NaMo2O2(PO4)(P2O7) (P-1): theory against experiment

### Volume
| source | value | notes |
|---|---|---|
| lab | 12.98 Å³/atom | diffraction |
| r2SCAN+U | 13.37 Å³/atom | calculated |